DFT results

compound & symmetry & functional & remark & volume [Å³ per atom] & expt. \\
\hline
Mg4Rh2PtAu & R-3m & r²SCAN & - & 15 & - \\
MgZrSc5Sn intermetallic & Amm2 & PBEsol & - & 22 & - \\
ordered In0.6Ga0.4P0.2Sb0.8 & Imm2 & r²SCAN & - & 31 & - \\
TaRhZn2 intermetallic & Cmm2 & r²SCAN & - & 15 & - \\
Co2PtCu4 intermetallic & P1 & PBEsol & - & 12 & - \\
V2CdBr6 (vanadium cadmium bromide) & C2/m & SevenNet-l3i5+D3(BJ) (machine-learned potential) & not the ground state & 26 & - \\
Zr2TiGe2 (zirconium titanium germanide) & P4/mbm & PET-MAD-S 1.6 (machine-learned potential) & - & 19 & - \\
high-pressure delta-V2O5 & - & PBEsol & - & 10 & V2O5 (Pmmn): volume = 12.91 Å³/atom (diffraction) \\
Zr2NiCu intermetallic & P21/m & PET-OMat-S (machine-learned potential) & - & 17 & - \\
ScNbO4 (scandium niobium oxide) & C2/c & r²SCAN+D3(BJ) & - & 11 & - \\
YSeF & P63/mmc & HSE06 & - & 18 & YSeF (Pnma): volume = 21.28 Å³/atom (diffraction) \\
Ag4Zn2TiGeSe8 & C2 & r²SCAN & - & 25 & - \\
Sc2Cu5NiGe (scandium copper nickel germanide) & Cm & SevenNet-0 (machine-learned potential) & - & 14 & - \\
RhAgTe4 (rhodium silver telluride) & P2/m & PBEsol & - & 25 & - \\
L10 CoPt & - & EAM (force field) & - & 13 & volume = 13.34 Å³/atom (diffraction) \\
Hf6MnAs2 (hafnium manganese arsenide) & P-62m & MACE-MPA-0 (machine-learned potential) & - & 19 & - \\